Task: estimate the HSE06 result for Li23Zr12N23 (R3).
Answer: calculated band gap 1.6 eV

Task: estimate the r2SCAN result for Th2Co3 (Cmce).
Answer: calculated band gap 0.0 eV

Task: estimate the HSE06 result for CsSi3P3 (C2/m).
Answer: calculated band gap 0.9 eV

Q: What does HSE06 give for orthorhombic perovskite yttrium indium oxide?
A: The calculated band gap is 4.3 eV.
In the lab, YInO3 (P63cm) shows a band gap of 3.8 eV (powder, diffuse reflectance edge).

Task: estimate the HSE06 result for Cs6K6Ge8Ta6Si4O45 (C2).
Answer: calculated band gap 5.3 eV

Task: estimate the HSE06 result for NdAgCl4 (P4/nbm) (remark: 4f levels left out).
Answer: calculated band gap 4.8 eV

Q: What does HSE06 give for TlCdCl3 (Pnma)?
A: The calculated band gap is 3.4 eV.

Q: What does HSE06 give for GdAl31O48 (P1)?
A: The calculated band gap is 7.1 eV.

Q: What does HSE06 give for ordered Sr0.5Ca0.5S (R-3m)?
A: The calculated band gap is 3.4 eV.

Task: estimate the HSE06 result for HgZnGe2P4 (I-4).
Answer: calculated band gap 1.8 eV

Q: What does HSEsol give for Cs16TlAg8Bi7Cl48 (Fm-3m)?
A: The calculated band gap is 2.0 eV.

Q: What does HSE06 give for Ba2Cu2ThS5 (C2/m)?
A: The calculated band gap is 1.7 eV.
When Ba2Cu2ThS5 (C2/m) is measured, the band gap is 1.86 eV (single crystal, single-crystal optical measurement).

Q: What does HSE06 give for InGaS3 (Cmc2_1)?
A: The calculated band gap is 2.8 eV.
As measured, InGaS3 (P61) has a band gap of 2.73 eV (imaging spectroscopic ellipsometry).

Task: estimate the HSE06 result for Sm2(O2)(SeO3)2·2H2O (P2_1/c) (remark: 4f levels left out).
Answer: calculated band gap 4.8 eV

Task: estimate the r2SCAN result for HgIn2S4 (Fd-3m).
Answer: calculated band gap 0.9 eV
Measurements on it find a band gap of 1.64 eV (300 K, optical transmission).

Q: What does r2SCAN give for Dy2O2(O2) (C2/m) (remark: 4f levels left out)?
A: The calculated band gap is 4.2 eV.

Q: What does HSE06 give for Li31MnO8Cl16 (P4mm)?
A: The calculated band gap is 1.5 eV.

Task: estimate the HSE06 result for Ba2GaSbO6 (Fm-3m).
Answer: calculated band gap 2.1 eV

Q: What does r2SCAN give for Ti8GaC4 (I4/m)?
A: The calculated band gap is 0.0 eV.

Task: estimate the r2SCANh result for Li11AgZr4Nb4Te8O48 (P1).
Answer: calculated band gap 2.8 eV

Task: estimate the G0W0 with spin-orbit coupling result for SbO(SO4)F (P21/c).
Answer: calculated band gap 6.3 eV

Q: What does r2SCAN+rVV10 give for NaLiAc2O2Te2 (P4/nmm)?
A: The calculated band gap is 2.7 eV.

Q: What does r2SCAN give for calcium nitride (Ca3N2) (Ia-3)?
A: The calculated band gap is 1.5 eV.
Experiment gives Ca3N2 (Ia-3) a band gap of 1.55 eV (α, anti-bixbyite).

Q: What does r2SCAN give for Y23Ir20 (R-3m)?
A: The calculated band gap is 0.0 eV.

Q: What does r2SCAN+rVV10 give for RbPd2Sb2 (C2/m)?
A: The calculated band gap is 0.0 eV.

Task: estimate the HSE06 result for Ca2OsO6 (P42/mnm).
Answer: calculated band gap 2.0 eV

Task: estimate the HSE06 result for LiTaIrIn (F-43m).
Answer: calculated band gap 1.6 eV

Q: What does HSE06 give for CdZn2Sn3N6 (C222)?
A: The calculated band gap is 0.8 eV.

Q: What does GW (G₀W₀@r2SCAN) give for M'-lutetium tantalate (P2/c)?
A: The calculated band gap is 6.4 eV.

Task: estimate the G0W0 with spin-orbit coupling result for Pd2ThS4 (I4_1/a).
Answer: calculated band gap 1.5 eV

Q: What does HSE06 give for BaSrBe4N4 (P4/mmm)?
A: The calculated band gap is 1.9 eV.

Q: What does HSE06 give for K2ZnSiSe4 (I-42m)?
A: The calculated band gap is 3.4 eV.